crystal & symmetry & system & theory & remark & result & experiment \\
\hline
Si$_5$Ge$_4$Sn & Imm2 & at 6 gigapascals & hybrid DFT (HSE06) & - & calculated E$_g$^dir 0.549 eV & - \\
strontium bismuth tin oxide (SrBi$_2$SnO$_6$) & R3 & (10$\bar{1}$0) in-plane biaxial strain of -0.8% & DFT-PBEsol & - & calculated E$_g$^dir 2.934 eV & - \\
Mg2Cd2ZnS5 & R3m & - & hybrid DFT (HSE06) & - & calculated E$_g$^dir 2.325 eV & - \\
Hf$_3$S$_5$Se & Cm & applied [010]–[100] shear of +1.5% & DFT-PBEsol & - & calculated E$_g$^dir 0.955 eV & unstrained Hf3S5Se (alloy, P-3m1): band gap 1.73 eV (300 K, optical absorption edge) \\
tetradymite-type Bi$_2$Te$_2$Se & R$\bar{3}$m & ε_[1$\bar{1}$00] = +1.5%, uniaxial & HSE06+D3 & - & calculated E$_g$^dir 0.563 eV; strain-induced change in total energy 1.397 meV per atom; longitudinal stress in uniaxial tension (+) or compression (−) 0.917 GPa & Bi2Te2Se (R-3m): band gap 0.3 eV (n-type) \\
K$_5$AgO$_2$Se & P4/mmm & ε_[001] = -2%, uniaxial & DFT (r2SCAN) & - & calculated E$_g$^dir 1.982 eV & - \\
Mg3Cd2HgTe6 & Cm & -3% uniaxial strain along [100] & hybrid DFT (HSE06) & - & calculated E$_g$^dir 1.714 eV; strain-induced change in total energy 3.858 meV per atom; longitudinal stress in uniaxial tension (+) or compression (−) -1.139 GPa & - \\
MgGeTeO6 & P312 & - & MN15 & - & calculated E$_g$^dir 6.889 eV & - \\
Bi$_2$O$_2$Se (bismuth oxyselenide) & I4/mmm & applied [001]–[100] shear of +2.25% & LDA (VWN) & - & calculated E$_g$^dir 1.348 eV & - \\
rubidium silver lanthanum chloride (Rb$_2$AgLaCl$_6$) & Fm$\bar{3}$m & (110) in-plane biaxial strain of -0.75% & DFT (r2SCAN) & - & calculated E$_g$^dir 3.997 eV & - \\
Pb$_3$CdSe$_2$Te$_2$ & R$\bar{3}$m & constrained to the Pb$_3$ZnSe$_2$Te$_2$ lattice & hybrid DFT (HSE06) & - & calculated E$_g$^dir 1.188 eV & - \\
cinnabar cadmium telluride & P3$_1$21 & applied [11$\bar{2}$0]–[1$\bar{1}$00] shear of +4.5% & B3PW91 & doubtful & calculated E$_g$^dir 1.324 eV & unstrained CdTe (zinc blende, F-43m): band gap 1.5 eV \\
potassium lithium indium fluoride (KLi$_2$InF$_6$) & R$\bar{3}$ & - & evGW0@r²SCAN & - & calculated E$_g$^dir 10.43 eV & - \\
Pb6SSeTe4 & Cm & -3% equibiaxial strain in (100), other strain components zero & PBE0 & - & calculated E$_g$^dir 1.291 eV & - \\
As$_2$S$_2$Se & R3m & constrained to the Sb$_2$S$_2$Se lattice & GW (G0W0 from r²SCAN) & - & calculated E$_g$^dir 0.964 eV & - \\
Sr$_2$NCl (strontium nitride chloride) & Fd$\bar{3}$m & - & DFT (r2SCAN) & - & calculated E$_g$^dir 1.659 eV & - \\
magnesium cadmium mercury sulfide (MgCdHgS$_3$) & C222$_1$ & - & SG4 & - & calculated E$_g$^dir 1.119 eV & - \\
copper zinc gallium sulfide (Cu$_2$ZnGa$_2$S$_5$) & Cm & - & SG4 & - & calculated E$_g$^dir 0.500 eV & - \\
Sr$_2$SH$_2$ & P$\bar{3}$m1 & applied [1$\bar{1}$00]–[0001] shear of +6.75% & hybrid DFT (HSE06) & - & calculated E$_g$^dir 4.015 eV; median of the energy distribution of optical transitions 7.875 eV; strain-induced change in total energy 9.928 meV per atom; τ$_{shear}$ 2.240 GPa & - \\
C6H4FNO & P21 & - & HSE06+D3 & - & calculated E$_g$^dir 2.595 eV & - \\
potassium lithium hafnium sulfide (K$_2$Li$_2$HfS$_4$) & C2/m & constrained to the K$_2$Li$_2$HfSe$_4$ lattice & hybrid DFT (HSE06) & - & calculated E$_g$^dir 2.700 eV; Hill-averaged shear modulus G$_H$ 13.77 GPa; Young's modulus (Voigt–Reuss–Hill average) 33.30 GPa; Poisson's ratio (Voigt–Reuss–Hill average) 0.209; v$_L$ (polycrystal) 3.520 km s⁻¹; speed of sound (shear waves, polycrystal) 2.135 km s⁻¹ & - \\
IBr3 & P-1 & - & TASK & - & calculated E$_g$^dir 2.034 eV & - \\
cesium sodium lithium bromide (Cs$_2$NaLi$_2$Br$_5$) & P1 & ε_[100] = -3%, uniaxial & HSE12 & - & calculated E$_g$^dir 5.865 eV & - \\
In$_3$PAs$_2$ & I$\bar{4}$m2 & - & evGW0@r²SCAN & - & calculated E$_g$^dir 0.602 eV & In3PAs2 (alloy, F-43m): band gap 0.7 eV (0 K, transmission edge and photoluminescence) \\
HgBe$_3$S$_3$Te & P3m1 & - & ωB97X & - & calculated E$_g$^dir 5.832 eV & - \\
K$_3$Rb$_3$H$_4$Cl$_2$ & C2 & - & HISS & - & calculated E$_g$^dir 5.209 eV; Hill-averaged shear modulus G$_H$ 9.18 GPa; Young's modulus (Voigt–Reuss–Hill average) 22.64 GPa; Poisson's ratio (Voigt–Reuss–Hill average) 0.233; v$_L$ (polycrystal) 3.466 km s⁻¹; speed of sound (shear waves, polycrystal) 2.044 km s⁻¹ & - \\
β-tin selenide & Cmcm & ε_[001] = -1%, uniaxial & HSE06@PBE & - & calculated E$_g$^dir 0.636 eV & unstrained SnSe (orthorhombic (GeS-type, Pnma)): smallest direct gap 1.07 eV (single crystal, 20 K, photoreflectance) \\
zinc aluminum tin nitride (ZnAl$_2$SnN$_4$) & Pm & - & SOGGA11 & - & calculated E$_g$^dir 0.955 eV & - \\
Sb$_2$Te$_3$ (antimony telluride) & I4$_1$md & constrained to the In$_2$Te$_3$ lattice & hybrid DFT (HSE06) & - & calculated E$_g$^dir 0.658 eV & - \\
C$_6$Cl$_4$S$_4$ & P2$_1$/c & ε_[001] = +2.4%, uniaxial & DD-r²SCANH & - & calculated E$_g$^dir 3.211 eV & - \\
Fe$_2$Si$_8$As$_3$P$_5$ & P1 & ordering with P1 symmetry, 42% of pairs unlike & HSEsol & - & calculated E$_g$^dir 1.926 eV & - \\
In$_2$Al$_6$Sb$_5$As$_3$ & P3m1 & - & hybrid DFT (HSE06) & - & calculated E$_g$^dir 0.344 eV & - \\